Simulation summary

Crystal; Symmetry; System; Functional; Calculated E_gap [eV]; measured
ordered Mg0.5Zn0.5In; R-3m; constrained to the AgZnIn2 lattice; DFT (LDA); 0.0; -
Hf2ZnC; P63/mmc; -; DFT (LDA); 0.0; -
S5 Te1 V1 W2; P3m1; constrained to the W2ZrS5Te lattice; HSE06+D3(BJ); 0.0; -
Cu4 Ni1 Sn1; C2; constrained to the Cu4AuSn lattice; HSE12s; 0.0; -
divanadium nitride; I41/amd; -; PBEsol+DMFT; 0.0; -
Al1 Sn1 V6; P3; -; DFT-HSE06; 0.0; -
ordered Ga0.8Al0.2P0.6As0.4; Imm2; -; DFT (LDA); 1.2; -
chalcopyrite MgSiAs2; I-42d; -; CAM-B3LYP; 4.5; optical gap 1.83 eV (at an unstated temperature)